{"formula": "Ge₂Bi₂Te₅", "sg": "#8", "case": "+2.25% [100] uniaxial strain", "xc": "r²SCAN", "mean atomic volume [Å3/atom]": 33.9}
{"formula": "NbReSe₂Te₂", "sg": "#187", "case": "at a pressure of 3 GPa", "xc": "r²SCAN", "electronic DOS in a window of about ±0.2 eV centered on the Fermi energy [states/eV per atom]": 0.859}
{"formula": "TiVO₄", "sg": "#11", "xc": "PBEsol", "shortest O–neighbor distance in the first coordination shell [Å]": 1.697, "longest O bond length in the first coordination shell [Å]": 1.977}
{"formula": "AlBN₂", "sg": "#156", "xc": "SCAN", "mean atomic volume [Å3/atom]": 8.2}
{"formula": "InAlPSb", "sg": "Pmm2", "case": "+1.2% uniaxial strain along [001]", "xc": "HSE06@PBE", "calculated band gap [eV]": 0.82}
{"formula": "Ba₂ZrTiO₆", "sg": "#225", "case": "-1.2% [001] uniaxial strain", "xc": "SevenNet-0+D3(BJ) (machine-learned potential)", "mean atomic volume [Å3/atom]": 13.9}
{"formula": "CsCoTlF6", "sg": "Imma", "xc": "PBE+U", "mean atomic volume [Å3/atom]": 18.9}
{"formula": "KTlI2", "sg": "P4/mmm", "xc": "GW (G0W0@PBE)", "calculated minimum direct energy gap [eV]": 4.209}
{"formula": "Ge₃SiO₈", "sg": "#3", "case": "under biaxial strain of +1% in the (001) plane, other dimensions fixed", "xc": "PBE", "remark": "doubtful", "directionally averaged hole effective mass (harmonic mean) [m₀]": 0.890}
{"formula": "ScAlAs₂", "sg": "#156", "xc": "LDA", "calculated minimum direct energy gap [eV]": 1.592}
{"formula": "rutile MgF2", "sg": "P42/mnm", "xc": "revPBE+D3(BJ)", "calculated minimum direct energy gap [eV]": 6.841, "experiment": "band gap 12.4 eV (reflectance)"}
{"formula": "PbSc₂Te₄", "sg": "#166", "xc": "r²SCAN+rVV10", "frequency of the lowest Γ-point optical mode (negative values denote imaginary frequencies) [cm^-1]": 40.65}
{"formula": "NbWCN", "sg": "#25", "case": "+1.5% [001]/[010] shear strain", "xc": "rev-vdW-DF2", "electronic DOS in a window of about ±0.2 eV centered on the Fermi energy [states/eV per atom]": 0.116}
{"formula": "Na₅Cr₂Ni₄O₁₂", "sg": "#2", "xc": "r²SCAN", "magnetic moment [μB per atom]": 0.39}
{"formula": "HfZrSiGeO8", "sg": "I-4m2", "case": "+3.6% biaxial strain in the (001) plane", "xc": "HSE06@PBE", "calculated band gap [eV]": 6.34}
{"formula": "Ta₃NbN₄", "sg": "#156", "xc": "LAK", "electronic DOS in a window of about ±0.2 eV centered on the Fermi energy [states/eV per atom]": 0.183}